DFT results

Calculations on Ca₂BiTaO₆ (#87) with HSE06@PBE yield a theoretical smallest direct gap of 3.616 eV.
Calculations on ordered Sn₀.₅Si₀.₅O₂ (#65) (-3% biaxial strain in the (001) plane) with DFT (PBEsol) yield a theoretical smallest direct gap of 2.582 eV.
Calculations on Li₂BiSbO₆ (#83) (at 12 GPa) with DFT (LDA) yield a theoretical smallest direct gap of 0.671 eV.
Calculations on CuAu-ordered Ga₀.₅Al₀.₅N (-3% uniaxial strain along [001]) with GW (G0W0 from PBE) yield a theoretical smallest direct gap of 4.412 eV.
Calculations on ZrGe₃O₈ (#65) with DFT (PBEsol) yield a theoretical smallest direct gap of 1.845 eV.
Calculations on LiZnP (#216) (+2.25% uniaxial strain along [110]) with HSE06@PBE yield a theoretical smallest direct gap of 2.465 eV.
With rev-vdW-DF2, we obtain for ordered GeS₀.₂₅Se₀.₇₅ (#4) a theoretical smallest direct gap of 0.970 eV.
With HSE06@PBE, we obtain for Sn₃PtSe₈ (#12) (-1% biaxial strain in the (001) plane) a theoretical smallest direct gap of 1.331 eV.
Calculations on BP (P63mc) (at 10 GPa) with DFT (LDA) yield a theoretical smallest direct gap of 2.751 eV. In experiments on BP (F-43m), the smallest direct gap is 4.25 eV (film, photo- and electroreflectance).
With HSEsol, we obtain for HfSnO₄ (#164) a theoretical smallest direct gap of 3.713 eV.
Calculations on 2H-SnS₂ (+2% uniaxial strain along [1-100]) with GW (G0W0 from PBE) yield a theoretical smallest direct gap of 2.348 eV. Experimentally, unstrained SnS2 (CdI2 type, P-3m1) has a smallest direct gap of 2.88 eV (single crystal, forbidden direct transitions, optical absorption).
Calculations on ordered KCl₀.₅Br₀.₅ (#166) (+1.5% biaxial strain in the (0001) plane) with HSE06@PBE yield a theoretical smallest direct gap of 5.817 eV.